- monoclinic LiPSe2 [Cc, No. 9]: GGA-PBEsol harmonic mean of the directional hole effective masses 0.327 m0
- rhombohedral barium metatitanate: PET-OMat-S (machine-learned potential) E − E(P4mm) -3.63 meV per atom
- CuO [F-43m], at 1 GPa: GGA-PBE V/N 11.6 Å³/atom [experimental value: CuO (C2/c) at ambient pressure: volume = 10.11 Å³/atom (diffraction)]
- orthorhombic BaNa2Si4 [Ima2, No. 46]: PET-OMat-S (machine-learned potential) (remark: without LO-TO splitting) top zone-centre optical mode 487 cm-1